Ti2Sn (P63/mmc) was studied in r²SCAN, where its volume equals 18.2 Å³ per atom. Experimentally, it has a volume of 17.81 Å³/atom (diffraction).
Within r²SCAN, AuGaS2 (I-42d) is found to have a volume of 21.1 Å³ per atom.